formula; symmetry; system; theory; remark; result; lab value
CrIr5; Cmmm; -; MACE-MPA-0 (machine-learned potential); -; "Voigt–Reuss–Hill shear modulus 219.5 GPa; E_VRH 551.9 GPa; ν_VRH 0.257; longitudinal acoustic velocity (polycrystalline average) 5.820 km/s; polycrystalline transverse sound velocity 3.329 km/s; elastic-constant Debye temperature TD 455.2 K"; -
zinc-blende SrO; F-43m; -; r2SCAN-L; -; volume per atom 22 Å³ per atom; SrO (Fm-3m): volume = 17.19 Å³/atom (298 K, diffraction)
Ag4Pt2GaSi; P-6m2; in the Mg4Pt2GaSi lattice; HSE06 hybrid DFT; -; density of states N(E) averaged over approximately EF ± 0.2 eV 0.374 states/eV per atom; -
ordered In0.25Al0.25Ga0.5P0.75As0.25; Pm; -; PBEsol+D3; -; volume per atom 22 Å³ per atom; -
Heusler NbCo2Al; Fm-3m; -; SevenNet-0 (machine-learned potential); -; volume per atom 13 Å³ per atom; -
CaRuO4; I4_1/a; -; optB88-vdW; doubtful: it includes the strain energy of another functional's geometry; formation energy from the elements -1.9 eV atom⁻¹; -
YAuSe2; R-3m; -; evGW0@r2SCAN; -; theoretical energy band gap 2.8 eV; -
ZnSnSb2; I-42d; +3.6% biaxial strain in the (001) plane; optPBE-vdW; -; lowest optical phonon frequency at Γ (imaginary shown as negative) 43.01 cm^-1; -
Ba2SrMn2O8; R-3m; (0001) plane strained biaxially by -1.5%; r2SCAN+rVV10; -; volume per atom 15 Å³ per atom; -
CaInSeS; R3m; -; PET-MAD-S 1.6 (machine-learned potential); -; formation energy from the elements -1.3 eV atom⁻¹; -
ZrAlSb2; Amm2; -; MS-PBEl; doubtful: it includes the strain energy of another functional's geometry; formation energy from the elements -0.5 eV atom⁻¹; -
GaAl2P2N; Imm2; -; PET-OMAD-S+D3(BJ) (machine-learned potential); -; elastic-constant Debye temperature TD 515.7 K; -
HfTe3; P21/m; -; r2SCAN+D3(BJ); -; average Te nearest-neighbor distance 2.852 angstrom; -
Hf2PbC; P6_3/mmc; (0001) plane strained biaxially by +0.75%; DFT (PBEsol); -; lowest optical phonon frequency at Γ (imaginary shown as negative) 45.41 cm^-1; -
TaTiSi; Fmmm; -; PET-OMat-S (machine-learned potential); -; lowest optical phonon frequency at Γ (imaginary shown as negative) 104.5 cm^-1; -
ordered Mg0.25Hg0.75S0.5Te0.5; R3m; +2% biaxial strain in (0001), no Poisson relaxation; r2SCAN meta-GGA; -; "elastic strain energy 7.455 meV per atom; half-trace of the in-plane stress tensor (compression negative) 1.891 GPa"; -